{"compound": "NaLi₂Sb", "space_group": "Fm-3m, No. 225", "system": "at 5 gigapascals", "method": "GW (G0W0 from PBE)", "calculated band gap [eV]": 1.58}
{"compound": "TaWMoIr", "space_group": "F-43m, No. 216", "method": "vdW-DF-cx", "density of states within about 0.2 eV of the Fermi level [states/eV per atom]": 1.036, "mean Fermi velocity [10⁵ m/s]": 3.611}
{"compound": "calcium cyanamide", "space_group": "R-3m, No. 166", "method": "GGA-PBEsol", "shear modulus (Hill average) [GPa]": 19.82, "Young's modulus (Hill average) [GPa]": 54.64, "elastic constant C11 [GPa]": 102.8, "elastic constant C12 [GPa]": 38.21, "elastic constant C13 [GPa]": 56.50}
{"compound": "α-quartz silica", "space_group": "P3₁21, No. 152", "method": "GW (G0W0 from PBE)", "calculated smallest direct gap [eV]": 9.186, "observed": "SiO2 (P42/mnm): optical gap = 8.75 eV (single crystal, 290 K, optical absorption threshold)"}